We ran PBEsol on Ni2InSb (space group Fm-3m, cubic) and found that its bulk modulus B0 is 124 GPa.
When K3As (space group Fm-3m) is calculated with GW (G₀W₀@PBEsol), the calculated direct gap Eg,dir is 1.385 eV.
In experiments on unstrained Sc2O3 (Ia-3), the volume is 11.96 Å³/atom (diffraction). We ran MACE-MPA-0 (machine-learned potential) on B-type Sc2O3 (space group C2/m) (+4.5% uniaxial strain along [001]) and found that its V/N is 11.7 A^3/atom.
We ran PBE on Li7NbO6 (space group R3, rhombohedral) (under biaxial strain of +1% in the (10-10) plane) (remark: doubtful) and found that its CBM effective mass is 2.60 mₑ.